Computed values

## ZrO2(100) slab [P42/nmc], 9.0 Å film
GGA-PBEsol results
computed band gap: 3.0 eV
experimental value: bulk ZrO2 (tetragonal, P42/nmc): band gap = 5.8 eV

## SnO2 [P63mc], 2D sheet, 1 layer
PET-MAD-S 1.6+D3(BJ) (machine-learned potential) results
cleavage energy: 0.3 J/m2

## CuAl, thin (11-20)-oriented layer, about 8 Å thick ({110} on the underlying cubic axes), with Pt for the outermost Cu
GGA-PBEsol results
mean distance to the nearest neighbour: 2.528 Å
height between the outermost atoms: 7.170 Å
distance from a replaced site to the nearest atom of the rest of the film: 2.451 Å

## ordered Ga0.6Al0.4As0.4Sb0.6 [Cm], neutral point defect Sb_As, 30-atom cell, from the pure elements
GGA-PBE results
remark: doubtful: it includes the strain energy of another functional's geometry
formation energy: 0.6 eV

## Al2CS(11-20) slab [R3m], 8.6 Å film
PET-MAD-S 1.6 (machine-learned potential) results
surface energy: 1.3 J/m2

## ordered Hf0.5Zr0.5C(10-10) slab [R-3m], 5.7 Å film
GGA-PBEsol results
work function: 4.0 eV

## Mo3SeS5, 2D sheet
r²SCAN+rVV10 results
remark: doubtful
electron affinity: 4.4 eV

## VInO4 [Cmcm]
GGA-PBE results
volume: 14 Å³/atom
experimental value: volume = 13.53 Å³/atom (diffraction)

## Tl3Al2GaSe5Te [Cm]
SevenNet-0+D3(BJ) (machine-learned potential) results
volume: 28 Å³/atom

## ordered GaTe0.5Se0.5 [P-6m2]
PET-OMat-S+D3(BJ) (machine-learned potential) results
shear modulus (Hill average): 17.08 GPa
Young's modulus (Hill average): 43.06 GPa
elastic constant C11: 78.59 GPa
elastic constant C12: 22.14 GPa
elastic constant C13: 11.44 GPa
elastic constant C33: 40.25 GPa

## 2H-SnS2
SevenNet-0 (machine-learned potential) results
remark: doubtful: it includes the strain energy of another functional's geometry
formation energy: -0.4 eV/atom
experimental value: formation enthalpy = -153.55 kJ/mol (298 K)

## YCI [C2/m], 2D sheet, 1 layer
DFT-LDA results
work function: 4.7 eV

## Ag3Pt [Pm-3m], (111) surface, 6.9 Å film
r²SCAN results
computed band gap: 0.0 eV

## hexagonal close-packed Re(11-20) slab, 9.7 Å film
r²SCAN results
work function: 4.4 eV
experimental value: work function = 5.08 eV (single crystal, (11-20) face, clean surface, field emission)

## half-Heusler BiNiY(110) slab [F-43m], 6.8 Å film
GGA-PBEsol results
mean distance to the nearest neighbour: 2.677 Å
distance between the film's outermost nuclei: 4.869 Å
shortest distance between two atoms: 2.583 Å

## FeMnP2S6 [C2]
rev-vdW-DF2 results
volume: 19 Å³/atom

## Sn2InAu [P4mm], point defect Ag_Au, 12.5% Ag
RPBE results
remark: doubtful
density of states within about 0.4 eV of the Fermi level: 0.366 states/eV per atom

## 1T-TiSe2, 2D sheet, 4 layers
PBE+D3(BJ) results
cleavage energy: 0.6 J/m2

## Ga2FeMoGe2 [P-4m2]
DFT-LDA results
volume: 15 Å³/atom

## BN [P-6m2], 2D sheet, 2 layers
DFT-LDA results
remark: doubtful
electron affinity: 1.9 eV
experimental value: BN (cubic, F-43m): electron affinity = -0.3 eV

## K8LiAlP4 [C2/m]
PET-OMat-S (machine-learned potential) results
bulk modulus: 13 GPa

## VN [P63/mmc]
RPBE results
volume: 9 Å³/atom
experimental value: VN (Fm-3m): volume = 8.77 Å³/atom (diffraction)

## ordered In0.75Ga0.25As [P-43m], neutral point defect Va_In, 32-atom cell
PBE+D3 results
remark: doubtful: the moment doesn't fit the electron count, so bands are partly filled on this k-mesh
net spin moment of the cell: 1.182 μB
largest spin moment on one atom: 0.073 μB

## ZnPbS2(11-20) slab [R3m], 7.8 Å film
r²SCAN results
ionization potential: 5.3 eV